Computed values

| crystal | symmetry | case | theory | remark | result | expt. |
|---|---|---|---|---|---|---|
| AlB4P4Sb | Imm2 | - | DFT (r2SCAN) | - | DOS within ~0.2 eV of EF 0.022 states/eV per atom; G_VRH 108.3 GPa; E_VRH 255.1 GPa; νH 0.178; HV (empirical estimate) 16.36 GPa; polycrystalline longitudinal elastic wave velocity vl 8.733 km/s | - |
| Ba2FN | R-3m, rhombohedral | - | DFT (LDA) | - | ΔHf -2.0 eV per atom | - |
| Co3Y2Zn | R-3m, rhombohedral | - | DFT-PBEsol | - | B0 114 GPa | - |
| CoFeNi2 | P4/mmm, tetragonal | under biaxial strain of +2% in the (001) plane, other dimensions fixed | DFT (r2SCAN) | - | min. optical phonon freq. at Γ (imag. as negative) 186.9 cm⁻¹ | - |
| Ca4Ir2PdPtZn2 | Cm, monoclinic | - | hybrid DFT (HSE06) | - | ΔHf -0.6 eV per atom | - |
| beta-TiBr3 | P63/mcm | at 1 GPa | MS-PBEl | doubtful: the k-mesh, or the interpolation on it, may be too coarse | DOS within ~0.2 eV of EF 0.508 states/eV per atom; spin polarization around the Fermi energy 46.17 %; largest local magnetic moment (spin contribution) 0.145 μ_B | - |
| Cd3MgO4 | P-43m, cubic | -0.75% axial strain in the [110] direction | hybrid DFT (HSE06) | - | mass density 5.874 g cm⁻³; average nearest-neighbor distance 2.063 Å; minimum first-shell distance around O 1.985 Å; longest center-to-vertex distance in the O coordination polyhedron 2.194 Å; mean transverse normal strain 0.285 % | - |
| F5ScSr | P-1, triclinic | with the lattice vectors of SrAuF5 | HISS | - | calculated band gap 7.2 eV | - |
| Ge8PbSi3 | P3m1, trigonal | - | MS2 | - | atomic volume 23 Å³ per atom | - |
| Mo3PdSe8 | R-3 | - | DFT (r2SCAN) | - | energy relative to the composition-weighted average of PdSe2 and MoSe2 in their Pbca forms -5.829 meV atom⁻¹; νH 0.273; polycrystalline longitudinal elastic wave velocity vl 4.924 km/s; shear sound speed (polycrystalline) 2.751 km/s; ΘD (elastic) 334.9 K | - |
| LiCuHgSiS4 | I-4 | - | hybrid DFT (HSE06) | - | ΔHf -0.7 eV per atom | - |
| Mg2HgZn3Te6 | P3m1 | - | DFT-PBEsol | - | atomic volume 31 Å³ per atom | - |
| Cs2AgAuTe2 | P-6m2 | +0.5% uniaxial strain along [0001] | BEEF-vdW | - | calculated band gap 0.0 eV | - |
| Ba4SeTe3 | Pmmm, orthorhombic | -0.8% (001) biaxial strain | r2SCAN+D4 | - | elastic strain energy 5.603 meV atom⁻¹; average in-plane stress (σxx + σyy)/2 (tensile > 0) -0.530 GPa | - |
| PbO2 (lead dioxide) | Pnnm, orthorhombic | - | hybrid DFT (HSE06) | - | atomic volume 14 Å³ per atom | PbO2 (P42/mnm): volume 13.88 Å³/atom (diffraction) |
| Al3NiRu4Ti2 | P4mm, tetragonal | - | DFT (LDA) | - | DOS within ~0.2 eV of EF 0.470 states/eV per atom | - |
| H4PtSr2 | I4/mmm, tetragonal | - | vdW-DF3-opt1 | without LO-TO splitting | maximum zone-center phonon frequency (no LO-TO splitting) 1988 cm⁻¹ | - |
| Al2LiNaSe4 | I-4, tetragonal | - | hybrid DFT (HSE06) | - | calculated band gap 3.9 eV | - |
| Cu3Au-type Cu3Pt | - | +1.2% (001) biaxial strain | r2SCAN-L | doubtful | average Fermi velocity 5.838 10⁵ m/s | - |
| AsFe5 | Cmmm, orthorhombic | - | DFT-PBEsol | - | magnetic moment per atom 1.6 μ_B/atom | - |
| Cd3Mg2S3Se2 | R3m, rhombohedral | -3% (0001) biaxial strain | PET-MAD-S 1.6+D3(BJ) (machine-learned potential) | - | elastic strain energy 13.42 meV atom⁻¹; average in-plane stress (σxx + σyy)/2 (tensile > 0) -2.912 GPa | - |
| OTi4 | Pm-3m, cubic | - | DFT (LDA) | - | ΔHf -1.3 eV per atom | - |
| Hf2WIn | P4/mmm | - | DFT-PBEsol | - | ΘD (elastic) 267.7 K | - |
| AgGaSiSe4 | I-4 | - | RS-DDH | - | calculated minimum vertical band gap 2.834 eV | - |
| Hf3SeTe2 | R32, rhombohedral | - | DFT (LDA) | - | atomic volume 21 Å³ per atom | - |
| AlCdPSe | R3m, rhombohedral | - | DFT (LDA) | - | effective mass of electrons 0.12 mₑ | - |
| MgGa2Se4 (magnesium gallium selenide) | P-42m, tetragonal | - | HISS | - | calculated band gap 2.6 eV | MgGa2Se4 (defect chalcopyrite-like, tetragonal, I-4): band gap 2.96 eV (powder, 300 K, UV-Vis-NIR diffuse reflectance) |
| NbAs | R3m | - | DFT (LDA) | - | atomic volume 17 Å³ per atom | NbAs (I41md): volume 17.39 Å³/atom (diffraction) |
| NbNi2Ta3W6 | Immm, orthorhombic | with the lattice vectors of Ta3W6NbMo2 | DFT (LDA) | - | DOS within ~0.4 eV of EF 0.885 states/eV per atom | - |
| MoWY2 | P4mm, tetragonal | - | DFT (r2SCAN) | - | atomic volume 23 Å³ per atom | - |
| AgH6InRu | P312, trigonal | - | DFT (LDA) | doubtful: the gap is so narrow that the bands may be crossed or inverted | calculated band gap 0.0 eV | - |
| zinc-blende aluminum phosphide | F-43m, cubic | - | AFQMC | - | atomisation energy per atom 4.305 eV per atom | cohesive energy 198 kcal/mol |